| Compound | Symmetry | System | experiment | Method | Result |
|---|---|---|---|---|---|
| LaThCo4B4 | Cmmm | - | - | r2SCAN | cell volume per atom 13 Å³ per atom |
| Fe2NbN2 | P-3 | double counting: fixed, bands: r2scan, kelvin: 600 | - | r²SCAN+DMFT at 600 K with a fixed double counting | relative DMFT spectral weight of the magnetic ions at the poorer gap edge (taken as 0 for no gap or a gap set by a wide band) 0.00 % |
| Lu2Fe9Ga | P-6m2 | - | - | r²SCAN with spin-orbit coupling, self-consistent | K (self-consistent r2SCAN+SOC) -1.78 MJ/m³; MAE per magnetic atom (r2SCAN, self-consistent) -0.217 meV |
| FeO2 | P42/mnm | - | - | r2SCAN | calculated density 4.89 g/cc; energy relative to the most stable decomposition products 11 meV per atom |
| Cd3SnP2S2 | P-4 | - | - | r²SCAN+rVV10 | formation enthalpy -0.5 eV per atom |
| Zn2SnSb2 | Cmcm | (041) surface plane | - | r²SCAN+rVV10 | electron work function 4.8 eV |
| ScNb2O6 | P21/c | (010) surface plane | - | r2SCAN | γ_surf 1.0 J/m^2 |
| Ba3V2O8 | R-3m | - | optical gap = 3.57 eV (powder, diffuse reflectance edge) | HSE06 | calculated minimum direct band gap 5.56 eV |
| defect stannite ZnGa2Se4 | - | (001) surface plane | - | r²SCAN+rVV10 | γ_surf 0.6 J/m^2 |
| Ag5H2F12 | P21/c | - | - | r2SCAN | largest atomic magnetic moment 0.49 Bohr magnetons; volume magnetization μ0M 0.00 T; min(E_non-FM) − EFM -54 meV per magnetic atom |
| LiHgPb2 | P4/mmm | - | - | r2SCAN | cell volume per atom 25 Å³ per atom |
| La3V4O12 | I4/mmm | - | - | r2SCAN | formation enthalpy -3.2 eV per atom |
| Ti2MnFeRu4 | P4/mmm | - | - | r2SCAN | bulk modulus K 221 GPa |
| LaTi4Pd2 | Pmmn | - | - | r2SCAN | calculated density 6.60 g/cc; energy relative to the most stable decomposition products 42 meV per atom; atomization energy per atom 4.80 eV per atom; density of states at the Fermi level 0.88 per eV per atom |
| ScMnAu4 | P4/mmm | (110) surface | - | r2SCAN | electron work function 4.4 eV |
| Li3AlF6 | R3 | - | Li3AlF6 (C2/c): formation enthalpy = -3384 kJ/mol (298 K, NIST-JANAF thermochemical tables) | r²SCAN0 | formation enthalpy -3.6 eV per atom |